Crystal & Space group & System & Method & Remark & Result & experimental value \\
\hline
orthorhombic Zr₃Pd₄SbPAs₂ & Fmm2, no. 42 & - & DFT-PBEsol & - & electron band mass 0.33 mₑ & - \\
rhombohedral CoAuSn₆ & R3̄, no. 148 & Ag_Au center, 1 in 4 & SOGGA11 & - & DOS within ~0.4 eV of EF 0.527 states/eV per atom & - \\
trigonal calcium nitride (Ca₃N₂) & P3̄m1, no. 164 & (101̄1) surface, 17.8 Å film & DFT-HSE06 & - & calculated lowest direct bandgap 1.746 eV & bulk Ca3N2 (α, anti-bixbyite, Ia-3): band gap = 1.55 eV \\
trigonal Ba₃Rh₂BiO₉ & P3̄m1, no. 164 & - & PBEsol+DMFT & - & largest paramagnetic-state d-shell local moment at long times 0.698 μB; highest instantaneous on-site magnetic moment of the d electrons 1.512 μB & - \\
YAlN2 & Pna21 & (010) surface, 10.5 Å film & DFT-r2SCAN & - & VBM depth below vacuum 4.01 eV & - \\
RuAl5 & I4/mcm & neutral Al interstitial, 24-atom cell, Ru-rich & vdW-DF3-opt1 & doubtful: it includes the strain energy of another functional's geometry & defect formation energy 1.54 eV & - \\
rhombohedral La₃Mn₂Sb₃O₁₄ & R3̄m, no. 166 & Bi_Mn center (8-fold site), 1 in 4 & PBEsol+DMFT & - & largest paramagnetic-state d-shell local moment at long times 4.845 μB; highest instantaneous on-site magnetic moment of the d electrons 4.862 μB & - \\
Ba2Mg2SiGe & Pmc21 & - & DFT (LDA) & - & enthalpy of formation -0.50 eV/atom & - \\
tetragonal BaAl₂Ge₂ & I4/mmm, no. 139 & (1 0 1) surface, 16.1 Å film & DFT-r2SCAN & doubtful: it includes the strain energy of another functional's geometry & specific surface energy 0.73 J/m2 & - \\
Y₂Zn₂Al & - & (100) surface slab, about 10 Å thick (on the ordered crystal's own axes), with Sc for the outermost Y & DFT-HSE06 & - & calculated band-gap energy 0.00 eV & - \\
orthorhombic Mg₅RhIn₂ & Amm2, no. 38 & - & SCAN+rVV10 & doubtful: it includes the strain energy of another functional's geometry & enthalpy of formation -0.28 eV/atom & - \\
orthorhombic Ti₂VSi₃ & Amm2, no. 38 & (0 1 0) surface, 3.7 Å film & HISS & - & DOS within ~0.2 eV of EF 0.578 states/eV per atom & - \\
monoclinic Ga₂SSeTe & Cc, no. 9 & - & DFT-PBEsol & - & enthalpy of formation -0.49 eV/atom & - \\
Nb2V2C3 & C2/m & (001) surface, 14.9 Å film & DFT-r2SCAN & - & specific surface energy 2.38 J/m2 & - \\
orthorhombic copper indium sulfide (CuInS₂) & Pnma, no. 62 & (1 0 0) surface, 19.2 Å film & DFT-HSE06 & - & calculated band-gap energy 1.65 eV & bulk CuInS2 (chalcopyrite, I-42d): band gap = 1.53 eV (single crystal, 300 K, spectroscopic ellipsometry) \\
TiMoC & R3m & neutral Ti vacancy (site 1 of 2), 24-atom cell, from the pure elements & PET-OMat-S (machine-learned potential) & - & defect formation energy 4.09 eV & - \\